DFT results

1. Sr2YbTaO6 (space group P21/c), (001) surface, ending in O over 2 Sr, from the bulk band edges: r²SCAN ionisation energy 3.74 eV
2. monoclinic MgSeO₃·2H₂O (space group P2₁/c), (011) surface, OH (out of O₂H) termination above 2 H, O (out of O₂H) and O, from the bulk band edges: r²SCAN ionisation energy 6.56 eV
3. tetragonal CuBaSeF (space group P4/nmm), (101) surface, Ba termination above CuF, from the bulk band edges: HSE06 ionisation energy 2.69 eV; vs lab value: CuBaSeF (P4/nmm): ionisation energy 5.17 eV (film, XPS/UPS)
4. 2H-CrCuO₂, (112̄0) surface, CrCuO2 termination above CrCuO2, from the bulk band edges: r²SCAN+U ionisation energy 4.62 eV
5. orthorhombic ordered Hg₀.₅Cd₀.₅S (space group Pna2₁), (110) surface, CdS termination above CdS, from the bulk band edges: r²SCAN+rVV10 ionisation energy 5.92 eV
6. rocksalt BaSe, (100) surface, BaSe termination above BaSe, from the bulk band edges: r²SCAN+rVV10 ionisation energy 4.62 eV; vs lab value: BaSe (cubic, Fm-3m): ionisation energy 4.7 eV (298 K, photoelectric threshold)
7. monoclinic Cr₅InSe₈ (space group Cm), (401̄) surface, Se termination above Cr, Se, 2 Se, Cr and In, from the bulk band edges: HSE06 ionisation energy 5.95 eV
8. monoclinic Ta₂La₅O₁₂ (space group C2/m), (112̄) surface, O termination above TaO₄, from the bulk band edges: r²SCAN ionisation energy 2.57 eV